Calculated properties

Within PBE, AlB2N3 (Cmc21) (at 16 GPa) is found to have a CBM effective mass of 0.86 mₑ.
Within rigid-ion Morse (force field), LiAlSn₂O₆ (R3, #146) is found to have a K_0 of 170 GPa.
Within PET-OMat-S (machine-learned potential), IrPdNi2Si4 (Pm) (+2% biaxial strain in the (010) plane) is found to have a mean atomic volume of 14 Å³ per atom.
Within PBEsol, NiAs-type platinum monobismuthide (P6₃/mmc, #194) is found to have a lowest optical phonon frequency at Γ (imaginary shown as negative) of 69.75 1/cm.
Ga₂CS (R3m, #160) (uniaxial strain ε = +1% along [0001]) was studied in PET-OMat-S (machine-learned potential), where its mean atomic volume equals 17 Å³ per atom.
Within PET-OMat-S (machine-learned potential), NbAl (P-6m2) is found to have a ΔE_f of -0.2 eV atom⁻¹.
Within PBEsol, YSn3 (Fm-3m) (at 2 GPa) is found to have an electronic density of states near the Fermi level (within about 0.2 eV) of 0.702 states/eV per atom.
Within AM05, Bi₂FeAlO₆ (C2/m, #12) (at 2 GPa) (remark: doubtful) is found to have a magnetization M of 0.3 μ_B/atom.
Within PBEsol, Sr₂RuSnO₆ (P4/mmm, #123) (at 5 GPa) (remark: doubtful) is found to have a mean atomic volume of 12 Å³ per atom.
Cd₂Zn₃S₄Se (R3m, #160) (at the lattice parameters of Mg₂Zn₃S₄Se) was studied in PBE, where its CBM effective mass equals 0.16 mₑ.
Nb₄SeTe₇ (Pm, #6) was studied in PBE+D3(BJ), where its mean atomic volume equals 25 Å³ per atom.
Within r²SCAN+rVV10, Bi₄OSe₄Te (Cm, #8) (remark: doubtful: it includes the strain energy of another functional's geometry) is found to have a ΔE_f of -0.5 eV atom⁻¹.
Nb₄TaN₅ (P-6m2, #187) (uniaxial strain ε = +2% along [0001]) was studied in PBEsol, where its mean atomic volume equals 11 Å³ per atom.
Within r2SCAN, GaAl₃O₆ (R3, #146) is found to have a calculated E_g of 5.7 eV. Experimentally, GaAl3O6 (alloy, R-3c) has a band gap of 7.88 eV (film, XPS energy-loss onset).
Sc₄BN₅ (C2/m, #12) was studied in PBEsol, where its average nearest-neighbor distance at the 6-coordinate B site equals 2.077 angstrom.
Within AM05, Ni₇Al₂Ge₂ (P-6m2, #187) is found to have an electronic density of states near the Fermi level (within about 0.4 eV) of 0.513 states/eV per atom.